Computed values

calcium gallate (CaGa2O4) (Pna21)
functional: BLYP
static dielectric constant: 12
experiment: CaGa2O4 (phase not stated): static permittivity 10.6 (ceramic, microwave frequency, sintered at 1275 C)

CsYZnSe3 (Cmcm)
functional: DFT (PBE)
lattice constant a: 4.185 Å
lattice constant b: 16.277 Å
lattice constant c: 11.022 Å
experiment: a = 4.141, b = 15.815, c = 10.928 Å (153 K, diffraction, on the paper's own axes)

sinoite (disilicon dinitride oxide)
functional: BLYP
volume: 12 Å³/atom
experiment: volume 11.81 Å³/atom (diffraction)

C14 HfMn2 (P63/mmc)
functional: r2SCAN0
spin moment of Hf: 0.55 μB
spin moment of Mn: 4.33 μB